{"compound": "gamma-CuI", "space_group": "F-43m", "method": "PBE+D3(BJ)", "atomic volume [Å3/atom]": 28, "experiment": "volume 27.74 Å³/atom (diffraction)"}
{"compound": "SiC3", "space_group": "R3m", "system": "(11-20) surface, 7.1 Å film", "method": "PET-OMat-S (machine-learned potential)", "γ_surf [J/m^2]": 2.0}
{"compound": "ordered Sc0.8In0.2N (100) surface", "space_group": "I4/m", "system": "slab thickness = 10.8 Å", "method": "DFT-PBE", "calculated min. direct gap [eV]": 1.184}
{"compound": "Ni3Fe", "system": "(111) slab, approx. thickness 8 Å, Co instead of the outermost Ni", "method": "DFT-PBEsol", "total magnetic moment per atom [μB per atom]": 1.6}
{"compound": "ordered Hf0.25Zr0.75O2 (010) surface", "space_group": "Immm", "system": "slab thickness = 6.9 Å", "method": "DFT-r2SCAN", "ionisation energy [eV]": 7.7}
{"compound": "beta-Si3N4", "space_group": "P63/m", "system": "(0001) surface, 5.8 Å film", "method": "PBE+D3(BJ)", "ionisation energy [eV]": 6.4}
{"compound": "Nb3SnS8", "space_group": "Imm2", "system": "neutral vacancy on the Nb sublattice (V_Nb) (site 2 of 2), supercell size: 24 atoms", "method": "PBE+D3(BJ)", "remark": "doubtful", "N(E) within ~0.4 eV of E_F [states/eV per atom]": 0.458}
{"compound": "MoSiC2 (11-20) surface", "space_group": "R3m", "system": "slab thickness = 4.7 Å", "method": "DFT-PBE", "N(E) within ~0.2 eV of E_F [states/eV per atom]": 0.394}
{"compound": "SnGe2SeTe2", "space_group": "P3m1", "method": "DFT-PBE", "remark": "doubtful: it includes the strain energy of another functional's geometry", "E_form [eV/atom]": -0.2}
{"compound": "MoGe2", "system": "(001) slab, approx. thickness 12 Å, Al instead of the outermost Ge", "method": "DFT-PBE", "average nearest-neighbour interatomic distance [Å]": 2.660, "thickness between the outermost atoms [Å]": 10.88, "substituent–host NN distance in the slab [Å]": 2.606}
{"compound": "AlMo", "space_group": "Cmmm", "method": "DFT-PBEsol", "remark": "doubtful: it includes the strain energy of another functional's geometry", "E_form [eV/atom]": -0.1}
{"compound": "Si2CGe (11-20) surface", "space_group": "P3m1", "system": "slab thickness = 5.2 Å", "method": "PET-MAD-S 1.6 (machine-learned potential)", "γ_surf [J/m^2]": 0.7}
{"compound": "Ta8C5", "space_group": "R-3m", "method": "LAK", "N(E) within ~0.4 eV of E_F [states/eV per atom]": 0.398}
{"compound": "ScNbPS2", "space_group": "R3m", "system": "nanosheet, 2L", "method": "DFT-PBE", "calculated electronic band gap [eV]": 0.0}
{"compound": "pyrite-type NiAs2 (001) surface", "system": "slab thickness = 11.6 Å", "method": "DFT-PBE", "average nearest-neighbour interatomic distance [Å]": 2.332, "slab thickness between the outermost nuclei [Å]": 9.555, "shortest interatomic contact [Å]": 2.291}
{"compound": "Zr4CN3", "space_group": "Pm-3m", "method": "DFT-r2SCAN", "modulus of rigidity (Hill average) [GPa]": 167.6, "isotropic Young's modulus in the Voigt–Reuss–Hill (VRH) scheme [GPa]": 412.7, "mixing enthalpy with respect to Fm-3m ZrN and Fm-3m ZrC [meV per atom]": -32.65, "Poisson's ratio (Hill)": 0.232, "v_L (polycrystal) [km/s]": 8.239, "aggregate shear-wave velocity V_S [km/s]": 4.869}